CHGNet 0.3.0+D3(BJ) (machine-learned potential) gives CdTe (cadmium(II) telluride) ((111)-plane biaxial strain: +2%) a softest optical mode frequency at q = 0 (negative if unstable) of 108.1 1/cm. SevenNet-0 (machine-learned potential) gives Pb2ZrTiO6 [P4/mmm] a softest optical mode frequency at q = 0 (negative if unstable) of -223.9 1/cm. GFN1-xTB (tight binding) predicts that Ge5Si3 [P3m1] (+0.5% uniaxial strain along [11-20]) has a computed Eg of 0.2 eV. revPBE predicts that Sn2GeSiO8 [Cmm2, orthorhombic] (+3% (010) biaxial strain, out-of-plane dimension fixed) has a computed Eg of 0.3 eV. GGA-PBE predicts that CaSrZr2O6 [Amm2, orthorhombic] has an enthalpy of formation of -3.2 eV/atom. MEAM (force field) gives gamma-titanium monoaluminide ((100)-plane biaxial strain: +2.4%) (remark: without LO-TO splitting) a highest phonon wavenumber at q = 0 (without LO–TO splitting) of 362 1/cm. SevenNet-l3i5 (machine-learned potential) gives YTaO4 [Pmn21] a Voigt–Reuss–Hill shear modulus of 18.42 GPa, a VRH-averaged elastic modulus E of 52.08 GPa, a polycrystalline Poisson's ratio ν (Hill average) of 0.413, a longitudinal sound velocity vl (polycrystalline) of 5.504 km/s, a speed of sound (shear waves, polycrystal) of 2.114 km/s and a θD from elastic constants of 253.2 K. As measured, YTaO4 (P2/c) has a Young's modulus of 182 GPa (film, nanoindentation). SevenNet-l3i5 (machine-learned potential) predicts that NbTi2Mo3N6 [P3m1, trigonal] has a V/N of 10 A^3/atom. GGA-PBEsol predicts that RuRhCo6 [Pmm2] (+5.4% shear strain between [010] and [001]) has a total magnetic moment per atom of 1.1 μ_B/atom. GGA-PBE predicts that a two-dimensional crystal of As2S3 (diarsenic trisulfide) has an average in-plane Young's modulus of the sheet of 35.89 N/m. PET-OMat-S (machine-learned potential) gives Na2Au2SeTe [P4mm] a softest optical mode frequency at q = 0 (negative if unstable) of -65.78 1/cm. DFT-LDA gives HgMg3S2Se2 [P3m1, trigonal] a computed lowest direct bandgap of 0.969 eV. GFN1-xTB (tight binding) gives Ru3IrO8 [Cmmm, orthorhombic] ((010)-plane biaxial strain: +1%) a total energy per atom referenced to zero strain of 1.866 meV per atom and a ⟨σ∥⟩ (tension positive) of 2.954 GPa. MACE-MPA-0 (machine-learned potential) gives ZnCd3Te4 [P-43m, cubic] (uniaxial strain ε = -1.2% along [110]) a softest optical mode frequency at q = 0 (negative if unstable) of 31.92 1/cm. PET-OMAD-S (machine-learned potential) gives PdAg3Sn4 [P2/m, monoclinic] (remark: without LO-TO splitting) a highest phonon wavenumber at q = 0 (without LO–TO splitting) of 204 1/cm. PET-OMat-S (machine-learned potential) gives Nb2AsP [Cm] a V/N of 17 A^3/atom. PBE0 predicts that TiSi3O8 [R3m, rhombohedral] (R3m ordered phase, 50% dissimilar pairs) has a computed Eg of 6.8 eV. r²SCAN gives Mo3Cr3Si2 [R32, rhombohedral] (uniaxial strain ε = -3% along [0001]) a density of states N(E) averaged over approximately EF ± 0.2 eV of 0.586 states/eV per atom, a total energy per atom referenced to zero strain of 13.43 meV per atom and a uniaxial normal stress (compression negative) of -11.02 GPa. PBE+D3(BJ) gives TiBiO3 [R-3] a length of lattice vector a of 5.401 Å, a unit cell dimension c of 16.08 Å, a density of 7.476 g/cm³ and a mean nearest-neighbour (NN) spacing of 1.999 Å. PET-OMat-S (machine-learned potential) predicts that CoAu2Cu3 [P2/m] (+0.5% biaxial strain in the (001) plane) has a V/N of 14 A^3/atom. DFT-LDA gives GeC (germanium carbide) [R-3m, rhombohedral] (under an applied pressure of 1.5 GPa) a V/N of 15 A^3/atom. DFT-LDA predicts that AgCu2Sn [Fm-3m] (remark: doubtful: it includes the strain energy of another functional's geometry) has an enthalpy of formation of 0.1 eV/atom. revPBE predicts that Zr3MoC4 [C2/m, monoclinic] (+4.5% [001] uniaxial strain, lateral dimensions fixed) has a density of states N(E) averaged over approximately EF ± 0.2 eV of 0.374 states/eV per atom. mBJ predicts that Ga2Al2SnO8 [C2/m, monoclinic] (uniaxial strain ε = +2% along [001]) has an electron effective mass of 0.43 m0. PET-OMAD-S (machine-learned potential) predicts that TaSi3C4 [P3m1, trigonal] has a softest optical mode frequency at q = 0 (negative if unstable) of 46.00 1/cm. GGA-PBE predicts that YScIn2N4 [Pmmm, orthorhombic] (Pmm2 ordered phase, 62% dissimilar pairs) has a density of 6.616 g/cm³ and a mean nearest-neighbour (NN) spacing of 2.325 Å. GGA-PBEsol predicts that cubic double perovskite strontium nickel tungstate has a V/N of 12 A^3/atom. Measurements on Sr2NiWO6 (I4/m) find a volume of 12.22 Å³/atom (diffraction). rev-vdW-DF2 gives MoSSe [P-6m2] (+4.5% shear strain between [1-100] and [0001]) a total energy per atom referenced to zero strain of 1.938 meV per atom and a shear component of the stress tensor of 0.650 GPa. GGA-PBEsol gives InGaAl2P4 [Pm, monoclinic] (uniaxial strain ε = +1.5% along [010]) a computed Eg of 1.4 eV. GGA-PBE predicts that CaCu5-type NdPt5 (uniaxial strain ε = -1% along [0001]) has a length of lattice vector a of 5.432 Å, a unit cell dimension c of 4.388 Å, a density of 16.58 g/cm³, a mean nearest-neighbour (NN) spacing of 2.770 Å, a shortest Nd–neighbor distance in the first coordination shell of 3.136 Å and a distance from neodymium to the furthest atom in its first coordination sphere of 3.491 Å. Measurements on unstrained NdPt5 (P6/mmm) find a = 5.35, c = 4.39 Å (quoted from Pearson's handbooks). GGA-PBE gives SrZn2Sb2 [P-3m1, trigonal] (under an applied pressure of 1 GPa) (remark: doubtful) a density of states N(E) averaged over approximately EF ± 0.2 eV of 0.038 states/eV per atom. GGA-PBE gives CdMnTe2 [R3m, rhombohedral] (remark: not the ground state) a largest atomic spin magnetic moment of 4.303 μB and a structural energy difference relative to the P-3m1 form of -112.6 meV per atom.